Calculated properties

According to DFT-HSE06, Pt4Ni3 (R3) (FM ordering) has a volume of 14.0 Å³/atom.
According to SevenNet-0 (machine-learned potential), BaMg2AgSi (I4mm) has a volume of 25.9 Å³/atom.
Experimentally, unstrained Ca3SiO (Pnma) has a volume of 20.98 Å³/atom (diffraction). At the N12 level, Ca3SiO (Pnma) ((010) in-plane biaxial strain of -0.5%) (remark: doubtful) shows a volume of 19.5 Å³/atom.
According to DFT-PBEsol, Ru4Si3Ge (R3) (under uniaxial strain of -2.4% in the [1-100] direction) has a volume of 13.1 Å³/atom.
At the mBEEF level, NiAlGe (F-43m) shows a volume of 14.3 Å³/atom.
According to PET-MAD-S 1.6+D3(BJ) (machine-learned potential), Na4ZnAs2 (R-3m) has a volume of 25.6 Å³/atom.
According to DFT (LDA), CHP5O3 (Cc) has a volume of 13.5 Å³/atom.
According to OFR2, LaRuZn4 (F-43m) has a volume of 16.4 Å³/atom.
At the PET-OMAD-S (machine-learned potential) level, In5Te6 (C2/m) ((010) in-plane biaxial strain of -1.5%) shows a volume of 29.4 Å³/atom.
At the DFT-r2SCAN level, BaMn2N3 (Cmcm) shows a volume of 15.0 Å³/atom.
According to DFT-HSE06, CdZnTe2 (Pna21) has a volume of 32.0 Å³/atom.
According to MACE-MPA-0 (machine-learned potential), SrRh2Se6 (P-31m) has a volume of 24.1 Å³/atom.
In the lab, unstrained YN (Fm-3m) shows a volume of 14.65 Å³/atom (diffraction). According to PET-OMAD-S (machine-learned potential), rock-salt YN (Fm-3m) (-1% uniaxial strain along [001]) has a volume of 14.2 Å³/atom.
Experimentally, KAsO3 (P21/c) has a volume of 17.39 Å³/atom (300 K, diffraction). According to DFT-PBEsol, KAsO3 (Immm) has a volume of 18.5 Å³/atom.
At the DFT-PBEsol level, NiPt3Te4 (Fmmm) shows a volume of 25.2 Å³/atom.
At the PET-OMat-S+D3(BJ) (machine-learned potential) level, Ti2Sn3S5Se5 (Cm) shows a volume of 22.4 Å³/atom.
According to PET-OMat-S (machine-learned potential), Nd2MnRePb2 (P-4m2) has a volume of 25.3 Å³/atom.
At the BLYP+D3 level, GeGaBiSe (P3m1) (remark: doubtful: it relaxed to a cell whose proportions differ from the given one's by over 8%) shows a volume of 30.0 Å³/atom.
Measurements on Li6TeO6 (R-3) find a volume of 9.70 Å³/atom (diffraction). According to PET-MAD-S 1.6 (machine-learned potential), lithium orthotellurate (R-3) has a volume of 9.6 Å³/atom.
At the DFT-r2SCAN level, Sr2PdAl (R3m) shows a volume of 34.6 Å³/atom.
At the DFT-r2SCAN level, Ga2Al2B3N7 (R3m) shows a volume of 8.8 Å³/atom.
According to DFT-r2SCAN, Sr2Zn3Al5 (P-4m2) ((110) in-plane biaxial strain of +3%) has a volume of 21.9 Å³/atom.
At the DFT-PBEsol level, Ti9Cd3CN2 (P-3m1) shows a volume of 14.3 Å³/atom.
At the DFT-PBEsol level, Fe2MnPd (Fm-3m) shows a volume of 12.4 Å³/atom.
According to PBEsol+D3(BJ), Ga3AlSe3S (P3m1) (under 3 GPa pressure) has a volume of 21.2 Å³/atom.
At the DFT-PBEsol level, Sb3Al5N7P (P3m1) shows a volume of 13.8 Å³/atom.
At the r²SCAN+D3(BJ) level, C3H12InN (R3m) (remark: doubtful: it relaxed to a cell whose proportions differ from the given one's by over 8%) shows a volume of 10.3 Å³/atom.
At the DFT-r2SCAN level, Ag2PbSiO4 (I-4) (at 12 GPa) shows a volume of 13.0 Å³/atom.
According to DFT-r2SCAN, Tl4HClBr2 (P2/m) has a volume of 31.7 Å³/atom.
At the DFT-PBEsol level, Sn3Pb3STe5 (Cm) ((001) in-plane biaxial strain of -0.8%) shows a volume of 30.6 Å³/atom.
When C12H16NiO2S8 (P-1) at ambient pressure is measured, the volume is 12.35 Å³/atom (150 K, diffraction). At the rVV10 level, C12H16NiO2S8 (P-1) (under 2 GPa pressure) shows a volume of 10.9 Å³/atom.
At the DFT-HSE06 level, SrLaRu2Ge2 (P4mm) shows a volume of 22.9 Å³/atom.